Relaxed structures from a DFT study of interstitial K in GeO2 (P42/mnm)

They can include metastable forms and reference structures, such as a clean host or a free molecule. Learned potentials proposed many of the starting structures, and made any amorphous part.

A periodic cell (Ge78KO156, charge +1), relaxed in r2SCAN:
235
Lattice="0 13.235 2.8701 -13.235 0 2.8701 8.8233 4.4117 11.4803" pbc="T T T"
O -5.249 0.873 1.422
O -0.93 0.873 1.446
Ge -2.241 2.248 1.434
O -0.9 5.311 1.431
O 1.381 1.346 2.776
O -7.331 1.391 2.847
O -3.076 1.365 2.871
O -5.722 3.106 2.87
O -1.358 3.089 2.865
Ge -4.398 4.436 2.871
Ge -0.052 4.475 2.892
O -3.071 5.771 2.867
O 1.334 5.781 2.882
O -1.371 7.474 2.875
Ge -0.038 8.793 2.87
O -3.104 10.133 2.87
O -9.33 1.095 4.325
Ge -2.211 2.219 4.304
Ge 2.187 2.199 4.285
Ge -6.561 2.255 4.327
Ge -11.09 2.484 4.309
O -7.939 3.566 4.309
O -3.537 3.572 4.309
O 0.833 3.552 4.289
O -12.421 3.698 4.325
O -9.672 5.272 4.307
O -5.249 5.281 4.314
O -0.878 5.288 4.331
Ge -11.031 6.619 4.303
Ge -6.587 6.604 4.305
Ge -2.228 6.622 4.313
Ge 2.211 6.613 4.311
O -7.928 7.929 4.288
O -3.566 7.948 4.303
O 0.849 7.961 4.312
O -9.68 9.571 4.276
O -5.276 9.653 4.31
O -0.886 9.668 4.312
Ge -6.592 10.994 4.297
Ge -2.263 10.982 4.327
O 0.506 12.146 4.326
O -3.575 12.364 4.306
O -1.345 3.066 5.742
O 3.053 3.061 5.722
Ge -8.79 4.436 5.748
O -7.447 5.749 5.743
O 1.343 5.749 5.738
O -10.156 7.454 5.739
O -1.364 7.471 5.749
Ge -8.772 8.764 5.721
Ge -4.415 8.788 5.747
Ge -0.032 8.798 5.749
O -11.899 10.101 5.727
O -7.462 10.143 5.737
O -9.937 11.534 5.718
O -5.757 11.878 5.737
Ge -4.41 13.24 5.742
Ge -0.079 13.194 5.737
Ge -8.543 13.294 5.734
O -10.187 3.133 5.762
O -5.724 3.097 5.761
Ge -4.384 4.421 5.755
Ge 0.001 4.404 5.75
O -3.061 5.761 5.757
O -5.743 7.456 5.75
O 3.071 7.453 5.755
O -3.097 10.136 5.758
O 1.358 10.106 5.76
O -1.456 11.89 5.77
K -11.028 13.234 6.458
Ge 2.215 11.045 7.149
O 0.848 12.378 7.147
Ge -6.582 2.221 7.195
O -7.954 3.549 7.177
O 0.856 3.548 7.179
O 5.268 3.545 7.178
O -3.535 3.556 7.194
O -9.663 5.283 7.18
O -5.247 5.266 7.197
O -0.858 5.265 7.187
O 3.545 5.258 7.172
Ge -6.59 6.591 7.193
Ge -2.199 6.609 7.196
Ge 2.198 6.607 7.177
O -7.923 7.922 7.178
O -3.549 7.946 7.189
O 0.84 7.944 7.179
O -9.641 9.534 7.195
O -5.264 9.655 7.183
O -0.871 9.68 7.176
O 3.567 9.687 7.15
Ge -10.97 10.75 7.179
Ge -6.583 10.991 7.178
Ge -2.241 11.015 7.193
O -7.897 12.366 7.187
O -3.578 12.37 7.186
O -5.252 14.112 7.178
O -0.853 14.108 7.161
O -10.209 11.894 8.513
O -5.743 3.072 8.629
O -1.338 3.06 8.621
O 3.051 3.062 8.604
Ge -8.823 4.403 8.61
Ge -4.391 4.407 8.634
Ge 0 4.405 8.623
Ge 4.398 4.41 8.606
O -7.461 5.741 8.626
O -3.056 5.752 8.633
O 1.341 5.751 8.614
O 5.742 5.763 8.614
O -5.745 7.459 8.63
O -1.346 7.473 8.626
O 3.057 7.478 8.604
Ge -8.773 8.759 8.631
Ge -4.404 8.803 8.619
Ge -0.001 8.826 8.608
Ge 4.397 8.837 8.602
O -7.47 10.154 8.605
O -3.071 10.164 8.625
O 1.349 10.176 8.584
O -5.752 11.883 8.614
O -1.353 11.889 8.604
O 3.056 11.904 8.581
Ge -4.409 13.242 8.617
Ge -0.006 13.233 8.598
Ge -8.748 13.284 8.605
Ge 4.405 13.253 8.594
O -7.369 14.583 8.641
O -3.057 14.588 8.609
O 1.341 14.578 8.588
O 3.542 5.269 10.045
Ge 2.197 6.616 10.037
Ge 6.587 6.648 10.039
O 0.859 7.969 10.043
O 5.261 7.988 10.036
O -5.276 9.681 10.036
O -0.857 9.685 10.044
O 3.544 9.7 10.027
Ge -6.619 11.031 10.036
Ge -2.2 11.04 10.048
Ge 2.195 11.035 10.019
O -7.98 12.374 10.03
O -3.545 12.384 10.045
O 0.856 12.379 10.029
O 5.249 12.386 10.026
O -9.679 14.104 10.014
O -0.858 14.096 10.034
O 3.537 14.098 10.027
Ge 2.198 15.444 10.033
O -3.534 3.548 10.074
O 0.856 3.558 10.064
O -5.253 5.254 10.073
O -0.864 5.267 10.067
Ge -6.601 6.593 10.06
Ge -2.205 6.618 10.061
O -7.95 7.949 10.068
O -3.548 7.966 10.059
O -5.239 14.11 10.059
Ge -2.201 15.44 10.05
Ge -4.394 4.392 11.508
Ge -0.008 4.424 11.5
Ge 4.405 4.405 11.473
O -3.06 5.761 11.511
O 1.344 5.782 11.494
O 5.753 5.768 11.473
O -5.754 7.477 11.487
O -1.332 7.467 11.495
O 3.08 7.498 11.451
O 7.459 7.504 11.473
Ge 0.008 8.831 11.478
Ge -4.425 8.855 11.468
Ge 4.409 8.859 11.465
O -7.488 10.185 11.465
O -3.07 10.197 11.469
O 1.351 10.172 11.463
O 5.742 10.194 11.463
O -5.769 11.905 11.467
O -1.341 11.895 11.479
O 3.055 11.889 11.457
Ge -4.401 13.237 11.484
Ge -0.002 13.239 11.467
Ge 4.382 13.232 11.463
O -7.469 14.587 11.478
O -3.052 14.584 11.491
O 1.339 14.584 11.472
O 5.737 14.566 11.456
O -5.335 5.255 12.895
Ge -2.248 6.693 12.918
Ge 2.266 6.67 12.89
O 0.88 7.976 12.913
O 5.263 7.992 12.901
O -3.549 8.071 12.888
O -5.304 9.718 12.894
O -0.846 9.692 12.907
O 3.555 9.697 12.905
Ge -2.207 11.03 12.909
Ge 2.21 11.028 12.896
Ge -6.638 11.058 12.898
Ge 6.592 11.051 12.902
O -3.552 12.383 12.92
O 0.868 12.369 12.895
O 5.252 12.377 12.899
O -5.266 14.099 12.917
O -0.852 14.085 12.916
O 3.536 14.085 12.903
O 7.943 14.086 12.919
Ge -6.613 15.443 12.917
Ge -2.19 15.434 12.924
Ge 2.197 15.44 12.911
Ge 6.555 15.392 12.893
O 5.244 16.776 12.901
O -0.86 5.233 13.008
O -3.296 6.109 14.329
O -1.335 7.544 14.337
Ge -4.462 8.882 14.327
Ge 0.037 8.855 14.345
O -3.078 10.188 14.346
O 1.37 10.173 14.344
O -5.779 11.908 14.339
O -1.336 11.862 14.339
O 3.069 11.878 14.337
Ge 0.017 13.199 14.331
Ge 4.39 13.217 14.342
O 1.346 14.57 14.349
O 3.076 16.279 14.345
O 7.33 16.26 14.33
Ge 8.546 17.589 14.346
Ge -4.421 13.234 14.353
O -3.07 14.588 14.363
O -5.756 16.277 14.37
O -1.339 16.289 14.377
O -3.567 12.366 15.783
Ge -2.157 15.361 15.786
O 0.927 16.801 15.763
O -3.547 16.82 15.882

A periodic cell (Ge32KO64, charge +1), relaxed in r2SCAN with forces of up to 0.15 eV/Å left:
97
Lattice="0 8.8233 -5.7402 8.8233 0 -5.7402 -8.8233 0 -5.7402" pbc="T T T"
O 0.688 7.869 -15.797
O 1.348 5.774 -14.352
Ge -0.007 8.799 -14.356
O -1.367 7.464 -14.348
O 0.875 3.685 -12.955
O -0.864 5.295 -12.92
Ge -2.189 6.601 -12.913
Ge 2.221 6.639 -12.923
O -3.475 7.979 -12.944
O 0.873 7.975 -12.924
O 5.25 7.963 -12.933
O 1.046 1.77 -11.488
O -1.34 3.088 -11.481
O 3.072 3.113 -11.486
Ge 4.422 4.432 -11.483
Ge -0.005 4.452 -11.486
O -3.059 5.747 -11.481
O 1.352 5.794 -11.485
O 5.734 5.752 -11.481
O -5.444 7.059 -11.487
O -1.343 7.493 -11.483
O 3.079 7.483 -11.484
O 7.345 7.453 -11.485
Ge 8.527 8.795 -11.483
O 5.295 3.549 -10.063
O -0.928 0.857 -10.019
Ge -2.215 2.231 -10.049
Ge 2.153 2.379 -10.036
O -3.534 3.539 -10.048
O 0.873 3.692 -10.011
O -5.269 5.142 -10.009
O -0.862 5.295 -10.047
O 3.555 5.27 -10.038
Ge -6.55 6.455 -10.037
Ge -2.183 6.604 -10.049
Ge 2.219 6.635 -10.045
Ge 6.57 6.596 -10.022
O -3.471 7.978 -10.021
O 0.875 7.975 -10.041
O 5.252 7.966 -10.032
O 1.367 1.342 -8.671
O -5.764 7.493 -8.671
Ge -4.401 0.03 -8.605
Ge 4.433 0.035 -8.616
O -3.045 1.374 -8.607
O -5.741 3.051 -8.608
O -1.324 3.094 -8.628
O 3.078 3.061 -8.611
O 7.502 3.094 -8.598
Ge -4.379 4.37 -8.591
Ge 4.444 4.375 -8.632
Ge -0.016 4.462 -8.591
Ge 8.808 4.457 -8.632
O -3.074 5.741 -8.628
O 5.747 5.741 -8.597
O 1.344 5.784 -8.607
O -1.352 7.462 -8.608
O 3.067 7.485 -8.569
Ge 0.005 8.803 -8.605
O -0.823 0.872 -7.192
O 3.553 0.86 -7.184
Ge -2.142 2.24 -7.201
Ge 2.205 2.196 -7.182
Ge 6.614 2.233 -7.174
Ge -6.672 2.352 -7.188
O -3.527 3.549 -7.16
O 5.29 3.54 -7.179
O 0.868 3.56 -7.19
O 3.551 5.148 -7.216
O -5.264 5.274 -7.19
O -0.87 5.285 -7.161
Ge 2.275 6.484 -7.187
Ge -2.255 6.594 -7.201
O -5.146 0.916 -7.147
O 0.75 7.92 -7.146
Ge -4.101 0.045 -5.743
Ge 0.014 0.004 -5.741
Ge 4.412 0.007 -5.741
O 5.767 1.343 -5.742
O -2.919 1.384 -5.745
O 1.348 1.351 -5.744
O 3.074 3.041 -5.745
O -1.307 3.082 -5.742
Ge 0.004 4.403 -5.743
Ge 4.43 4.384 -5.745
O 1.352 5.723 -5.746
K -6.609 0.004 -5.633
O -0.825 0.868 -4.292
O 3.552 0.859 -4.3
O -5.086 0.967 -4.318
Ge -2.143 2.238 -4.283
Ge 2.207 2.199 -4.306
O 0.872 3.564 -4.298
O -0.869 5.285 -4.322
O -3.03 1.371 -2.869
O 1.36 1.35 -2.829
O -0.924 0.856 -1.464

A periodic cell (Ge32KO64, charge +1), relaxed in HSE06 with forces of up to 0.11 eV/Å left:
97
Lattice="0 8.8233 -5.7402 8.8233 0 -5.7402 -8.8233 0 -5.7402" pbc="T T T"
O 0.479 7.771 -15.771
Ge -0.077 8.774 -14.356
O -1.457 7.477 -14.322
O 0.857 3.662 -12.948
O -0.877 5.302 -12.934
Ge -2.227 6.599 -12.901
Ge 2.219 6.644 -12.942
O -3.528 7.978 -12.915
O 0.852 7.971 -12.94
O 5.228 7.952 -12.938
O 1.15 1.727 -11.499
O -1.351 3.089 -11.479
O 3.075 3.134 -11.487
Ge 4.418 4.436 -11.48
Ge -0.032 4.475 -11.511
O -3.064 5.737 -11.479
O 5.724 5.748 -11.48
O 1.346 5.801 -11.499
O -5.566 7.098 -11.499
O 7.303 7.444 -11.506
O -1.353 7.485 -11.487
O 3.057 7.487 -11.496
Ge 8.526 8.736 -11.48
Ge 0.01 8.82 -11.48
Ge -2.231 2.215 -10.05
O -3.542 3.521 -10.05
O 5.292 3.557 -10.051
Ge -6.532 6.323 -10.051
Ge 2.208 6.631 -10.05
O -0.929 0.873 -10.043
Ge 2.115 2.503 -10.05
O 0.824 3.725 -10.024
O -5.24 5.1 -10.024
O -0.874 5.304 -10.05
O 3.543 5.268 -10.044
Ge -2.184 6.611 -10.049
Ge 6.554 6.589 -10.018
O -3.487 7.952 -10.043
O 0.866 7.971 -10.034
O 5.227 7.966 -10.032
O 1.38 1.356 -8.711
O -5.796 7.468 -8.711
Ge -4.439 0.017 -8.587
O -3.07 1.368 -8.589
O -5.747 3.024 -8.592
O -1.343 3.089 -8.634
O 3.05 3.093 -8.615
O 7.505 3.082 -8.596
Ge -4.378 4.343 -8.582
Ge 4.429 4.394 -8.629
Ge 8.802 4.431 -8.629
Ge -0.038 4.483 -8.582
O -7.466 5.733 -8.615
O -3.073 5.736 -8.633
O 5.726 5.743 -8.596
O 1.331 5.801 -8.592
O -1.345 7.458 -8.589
O 3.057 7.472 -8.59
Ge 0.023 8.809 -8.587
O -0.819 0.874 -7.198
O 3.557 0.854 -7.2
Ge -2.138 2.242 -7.208
Ge 2.188 2.181 -7.203
Ge 6.634 2.226 -7.16
Ge -6.67 2.282 -7.174
O -3.531 3.547 -7.156
O 5.285 3.523 -7.194
O 0.837 3.55 -7.201
O 3.551 5.163 -7.208
O -5.253 5.275 -7.201
O -0.885 5.278 -7.156
Ge 2.254 6.543 -7.174
Ge -2.278 6.583 -7.208
O -5.263 0.825 -7.079
O 0.848 8.001 -7.078
O 1.351 1.339 -5.755
O -2.895 1.381 -5.766
O 3.062 3.025 -5.758
Ge 4.439 4.351 -5.771
Ge 4.397 0.005 -5.74
Ge -4.117 0.09 -5.739
O 5.76 1.341 -5.747
O -1.316 3.079 -5.74
Ge -0.01 4.389 -5.74
O 1.331 5.691 -5.748
K -6.619 0.002 -5.025
O -0.82 0.859 -4.292
O 3.542 0.854 -4.294
O -4.893 1.055 -4.29
Ge -2.146 2.237 -4.279
Ge 2.2 2.195 -4.31
O 0.864 3.557 -4.303
O -0.884 5.269 -4.311
Ge -4.338 0.051 -2.875
O -2.958 1.348 -2.842
O 1.351 1.353 -2.85
O -0.887 0.847 -1.435

A periodic cell (Ge32KO64, net moment 1 μB), relaxed in HSE06 with forces of up to 0.10 eV/Å left:
97
Lattice="0 8.8233 -5.7402 8.8233 0 -5.7402 -8.8233 0 -5.7402" pbc="T T T"
O 0.491 7.76 -15.769
Ge -0.071 8.774 -14.355
O -1.452 7.478 -14.323
O 0.858 3.657 -12.947
O -0.879 5.301 -12.931
Ge -2.226 6.599 -12.903
Ge 2.222 6.645 -12.941
O -3.523 7.976 -12.921
O 0.855 7.97 -12.936
O 5.231 7.953 -12.936
O 1.139 1.714 -11.501
O -1.351 3.089 -11.479
O 3.078 3.135 -11.494
Ge 4.419 4.434 -11.483
Ge -0.029 4.471 -11.509
O -3.065 5.737 -11.479
O 5.724 5.746 -11.478
O 1.346 5.795 -11.498
O -5.556 7.11 -11.501
O 7.314 7.447 -11.506
O -1.351 7.482 -11.486
O 3.062 7.488 -11.494
Ge 8.535 8.748 -11.479
Ge 0.008 8.818 -11.478
Ge 2.127 2.494 -10.051
O -3.542 3.521 -10.052
O 5.292 3.555 -10.05
O -0.874 5.304 -10.051
Ge -6.543 6.332 -10.052
Ge 2.21 6.629 -10.052
O -0.931 0.875 -10.036
Ge -2.229 2.216 -10.047
O 0.826 3.714 -10.024
O -5.242 5.111 -10.024
O 3.546 5.269 -10.044
Ge -2.186 6.609 -10.047
Ge 6.558 6.592 -10.021
O -3.485 7.95 -10.036
O 0.868 7.967 -10.036
O 5.233 7.967 -10.032
O 1.38 1.349 -8.708
O -5.795 7.477 -8.708
Ge -4.44 0.019 -8.589
O -3.073 1.368 -8.588
O -5.748 3.028 -8.594
O -1.339 3.091 -8.63
O 3.052 3.097 -8.609
O 7.505 3.084 -8.599
Ge -4.38 4.345 -8.585
Ge 4.429 4.394 -8.627
Ge 8.802 4.431 -8.627
Ge -0.036 4.481 -8.585
O -7.467 5.729 -8.61
O -3.076 5.735 -8.63
O 5.727 5.742 -8.599
O 1.332 5.797 -8.594
O -1.342 7.457 -8.588
O 3.059 7.475 -8.594
Ge 0.024 8.807 -8.589
O -0.823 0.873 -7.196
O 3.554 0.856 -7.196
Ge -2.14 2.24 -7.205
Ge 2.186 2.181 -7.201
Ge 6.634 2.226 -7.163
Ge -6.67 2.276 -7.175
O -3.53 3.544 -7.159
O 0.837 3.547 -7.202
O 5.286 3.524 -7.19
O 3.55 5.168 -7.207
O -5.253 5.278 -7.201
O -0.886 5.281 -7.16
Ge 2.254 6.549 -7.175
Ge -2.276 6.585 -7.205
O -5.272 0.826 -7.082
O 0.856 8 -7.082
O 1.346 1.337 -5.754
O -2.906 1.379 -5.766
O 3.061 3.03 -5.757
Ge 4.436 4.355 -5.769
O 1.33 5.689 -5.754
Ge 4.399 0.007 -5.738
Ge -4.126 0.078 -5.738
O 5.759 1.343 -5.746
O -1.316 3.079 -5.738
Ge -0.011 4.391 -5.743
K -6.619 0.001 -5.025
O -0.826 0.858 -4.292
O 3.54 0.858 -4.295
O -4.905 1.065 -4.289
Ge -2.15 2.234 -4.281
Ge 2.198 2.197 -4.311
O 0.862 3.556 -4.304
O -0.884 5.27 -4.31
Ge -4.344 0.051 -2.875
O 1.349 1.351 -2.854
O -2.963 1.347 -2.842
O -0.892 0.849 -1.44

A periodic cell (Ge32KO64, charge +1), relaxed in DD-RSH-CAM with forces of up to 0.17 eV/Å left:
97
Lattice="0 8.8233 -5.7402 8.8233 0 -5.7402 -8.8233 0 -5.7402" pbc="T T T"
O 0.455 7.808 -15.777
Ge -0.099 8.778 -14.361
O -1.469 7.472 -14.324
Ge 2.215 6.645 -12.95
O 0.851 3.674 -12.946
O -0.876 5.305 -12.934
Ge -2.23 6.6 -12.901
O -3.531 7.979 -12.901
O 0.843 7.979 -12.95
O 5.228 7.955 -12.939
O 1.187 1.751 -11.492
O -1.359 3.091 -11.483
O 3.087 3.146 -11.479
Ge 4.418 4.437 -11.481
Ge -0.04 4.485 -11.512
O -3.057 5.735 -11.483
O 5.718 5.744 -11.48
O 1.347 5.809 -11.501
O -5.604 7.074 -11.493
O 7.286 7.431 -11.504
O -1.35 7.479 -11.488
O 3.053 7.486 -11.501
Ge 8.5 8.709 -11.472
Ge 0.015 8.819 -11.479
O -0.941 0.884 -10.051
Ge 2.088 2.529 -10.058
O -3.54 3.515 -10.05
O -0.876 5.31 -10.05
Ge -6.505 6.297 -10.058
Ge 2.209 6.636 -10.051
O -3.474 7.941 -10.051
Ge -2.232 2.215 -10.049
O 5.293 3.563 -10.047
O 0.81 3.743 -10.026
O -5.226 5.083 -10.026
O 3.549 5.271 -10.042
Ge -2.184 6.61 -10.049
Ge 6.543 6.58 -10.018
O 0.865 7.975 -10.029
O 5.22 7.968 -10.029
O 1.38 1.379 -8.716
O -5.795 7.447 -8.715
Ge -4.44 0.012 -8.58
O -3.064 1.369 -8.585
O -5.751 3.024 -8.59
O -1.345 3.09 -8.63
O 3.049 3.09 -8.629
O 7.508 3.081 -8.596
Ge -4.372 4.339 -8.582
Ge 4.428 4.391 -8.629
Ge 8.803 4.434 -8.629
Ge -0.044 4.486 -8.582
O -7.465 5.736 -8.629
O -3.071 5.736 -8.63
O 5.723 5.744 -8.596
O 1.335 5.801 -8.591
O -1.352 7.456 -8.585
O 3.049 7.464 -8.581
Ge 0.024 8.814 -8.58
O 3.565 0.847 -7.21
O -0.819 0.87 -7.199
Ge -2.134 2.248 -7.208
Ge 2.193 2.181 -7.21
Ge 6.637 2.225 -7.161
Ge -6.666 2.305 -7.169
O -3.531 3.55 -7.16
O 5.284 3.521 -7.194
O 0.836 3.556 -7.205
O 3.556 5.152 -7.206
O -5.252 5.269 -7.205
O -0.885 5.276 -7.16
Ge 2.25 6.521 -7.169
Ge -2.281 6.577 -7.207
O -5.242 0.825 -7.075
O 0.826 8.001 -7.074
O 1.355 1.339 -5.761
O -2.877 1.395 -5.764
O 3.06 3.017 -5.76
Ge 4.448 4.34 -5.772
Ge 4.393 0.006 -5.739
Ge -4.091 0.116 -5.732
O 5.758 1.346 -5.748
O -1.31 3.081 -5.74
Ge -0.01 4.388 -5.741
O 1.32 5.679 -5.739
K -6.618 0.001 -5.025
O 3.542 0.85 -4.289
O -0.812 0.858 -4.29
O -4.868 1.018 -4.297
Ge -2.135 2.245 -4.278
Ge 2.198 2.19 -4.311
O 0.859 3.555 -4.302
O -0.886 5.262 -4.307
Ge -4.316 0.048 -2.881
O -2.946 1.353 -2.843
O 1.358 1.362 -2.84
O -0.885 0.846 -1.421

A periodic cell (Ge32KO64, net moment 1 μB), relaxed in DD-RSH-CAM:
97
Lattice="0 8.8233 -5.7402 8.8233 0 -5.7402 -8.8233 0 -5.7402" pbc="T T T"
O 0.464 7.801 -15.775
Ge -0.094 8.779 -14.354
O -1.462 7.473 -14.322
O 0.853 3.667 -12.948
O -0.878 5.303 -12.936
Ge -2.228 6.601 -12.899
Ge 2.216 6.644 -12.948
O -3.526 7.977 -12.906
O 0.847 7.975 -12.945
O 5.232 7.95 -12.936
O 1.179 1.742 -11.496
O -1.355 3.092 -11.481
O 3.084 3.145 -11.484
Ge 4.417 4.437 -11.48
Ge -0.038 4.483 -11.513
O -3.061 5.734 -11.481
O 5.721 5.744 -11.481
O 1.346 5.804 -11.499
O -5.596 7.083 -11.495
O 7.294 7.434 -11.504
O -1.349 7.482 -11.487
O 3.055 7.485 -11.498
Ge 8.508 8.72 -11.475
Ge 0.013 8.821 -11.479
Ge -2.232 2.215 -10.05
Ge 2.099 2.52 -10.054
Ge -6.516 6.305 -10.055
Ge 2.207 6.634 -10.051
O -0.94 0.881 -10.046
O -3.539 3.518 -10.05
O 5.295 3.56 -10.049
O 0.814 3.735 -10.026
O -5.23 5.091 -10.026
O -0.876 5.308 -10.049
O 3.546 5.271 -10.043
Ge -2.184 6.611 -10.05
Ge 6.546 6.583 -10.017
O -3.475 7.944 -10.046
O 0.865 7.974 -10.033
O 5.225 7.966 -10.031
O 1.378 1.369 -8.714
O -5.793 7.456 -8.713
Ge -4.44 0.013 -8.582
O -3.068 1.37 -8.587
O -5.745 3.029 -8.594
O -1.345 3.092 -8.632
O 3.052 3.095 -8.624
O 7.506 3.083 -8.594
Ge -4.374 4.342 -8.581
Ge 4.428 4.392 -8.631
Ge 8.804 4.433 -8.631
Ge -0.042 4.483 -8.581
O -7.468 5.731 -8.624
O -3.071 5.733 -8.632
O 5.725 5.742 -8.594
O 1.33 5.796 -8.594
O -1.347 7.456 -8.587
O 3.053 7.467 -8.585
Ge 0.024 8.812 -8.582
O -0.824 0.875 -7.196
O 3.561 0.851 -7.205
Ge -2.137 2.247 -7.209
Ge 2.192 2.181 -7.208
Ge 6.636 2.225 -7.159
Ge -6.665 2.299 -7.176
O -3.528 3.55 -7.158
O 5.286 3.522 -7.196
O 0.835 3.552 -7.203
O 3.555 5.158 -7.208
O -5.251 5.273 -7.202
O -0.888 5.276 -7.158
Ge 2.248 6.526 -7.176
Ge -2.278 6.579 -7.209
O -5.251 0.827 -7.076
O 0.836 7.998 -7.077
O 1.353 1.34 -5.758
O -2.886 1.391 -5.764
O 3.062 3.022 -5.759
Ge 4.445 4.343 -5.773
Ge 4.394 0.004 -5.739
Ge -4.1 0.106 -5.735
O 5.757 1.343 -5.747
O -1.313 3.081 -5.74
Ge -0.01 4.388 -5.74
O 1.324 5.68 -5.744
K -6.619 0.001 -5.025
O -0.817 0.859 -4.291
O 3.543 0.852 -4.292
O -4.878 1.025 -4.294
Ge -2.137 2.242 -4.277
Ge 2.201 2.192 -4.31
O 0.862 3.554 -4.303
O -0.887 5.266 -4.309
Ge -4.322 0.046 -2.873
O -2.953 1.352 -2.842
O 1.354 1.358 -2.845
O -0.889 0.849 -1.426

A periodic cell (Ge32KO64, charge +1), relaxed in r2SCAN with forces of up to 0.13 eV/Å left:
97
Lattice="0 8.8233 -5.7402 8.8233 0 -5.7402 -8.8233 0 -5.7402" pbc="T T T"
O 0.503 7.737 -15.778
O -1.442 7.489 -14.324
Ge -0.061 8.78 -14.35
O 0.869 3.647 -12.947
O -0.876 5.3 -12.932
Ge -2.228 6.601 -12.906
Ge 2.218 6.641 -12.938
O 5.225 7.939 -12.935
O -3.533 7.972 -12.925
O 0.858 7.969 -12.933
O 1.116 1.702 -11.491
O -1.345 3.086 -11.477
O 3.073 3.124 -11.5
Ge 4.415 4.431 -11.484
Ge -0.024 4.464 -11.506
O -3.07 5.74 -11.477
O 5.722 5.747 -11.476
O 1.343 5.792 -11.498
O -5.533 7.124 -11.493
O -1.358 7.495 -11.487
O 3.062 7.484 -11.491
O 7.314 7.461 -11.507
Ge 8.556 8.754 -11.481
O -3.543 3.519 -10.054
O 5.289 3.55 -10.053
O -0.873 5.306 -10.054
Ge -6.549 6.355 -10.051
Ge 2.204 6.626 -10.051
O -0.92 0.87 -10.029
Ge -2.227 2.213 -10.047
Ge 2.133 2.471 -10.048
O 0.841 3.714 -10.023
O -5.257 5.112 -10.024
O 3.533 5.261 -10.043
Ge -2.189 6.613 -10.047
Ge 6.566 6.596 -10.024
O -3.496 7.955 -10.029
O 0.864 7.966 -10.039
O 5.236 7.963 -10.032
O 1.378 1.331 -8.709
O -5.795 7.494 -8.709
Ge -4.436 0.015 -8.593
O -3.077 1.362 -8.588
O -5.735 3.022 -8.595
O -1.34 3.093 -8.634
O 3.057 3.088 -8.604
O 7.503 3.082 -8.599
Ge -4.38 4.345 -8.589
Ge 4.429 4.391 -8.625
Ge 8.805 4.433 -8.625
Ge -0.036 4.479 -8.588
O -7.472 5.738 -8.606
O -3.076 5.731 -8.635
O 5.729 5.744 -8.599
O 1.32 5.804 -8.595
O -1.338 7.464 -8.588
O 3.059 7.478 -8.597
Ge 0.022 8.81 -8.593
O -0.817 0.885 -7.194
O 3.55 0.856 -7.193
Ge -2.141 2.24 -7.201
Ge 2.189 2.184 -7.197
Ge 6.637 2.225 -7.165
Ge -6.664 2.265 -7.179
O -3.527 3.544 -7.155
O 0.843 3.543 -7.202
O 5.285 3.526 -7.191
O 3.539 5.178 -7.207
O -5.259 5.282 -7.202
O -0.889 5.281 -7.155
Ge -2.275 6.584 -7.202
Ge 2.248 6.56 -7.181
O -5.289 0.826 -7.081
O 0.873 8 -7.08
O 1.346 1.342 -5.75
O -2.907 1.363 -5.766
O 3.065 3.033 -5.758
Ge 4.431 4.364 -5.767
O 1.335 5.7 -5.761
Ge 0.006 0.001 -5.739
Ge 4.403 0.001 -5.739
Ge -4.15 0.072 -5.74
O 5.766 1.33 -5.747
O -1.314 3.077 -5.736
Ge -0.008 4.393 -5.743
K -6.618 0.001 -5.024
O -0.828 0.862 -4.292
O 3.545 0.859 -4.299
O -4.919 1.088 -4.297
Ge -2.158 2.228 -4.283
Ge 2.204 2.2 -4.31
O 0.875 3.563 -4.303
O -0.881 5.274 -4.313
Ge -4.355 0.045 -2.869
O 1.349 1.347 -2.856
O -2.973 1.337 -2.842
O -0.883 0.854 -1.445
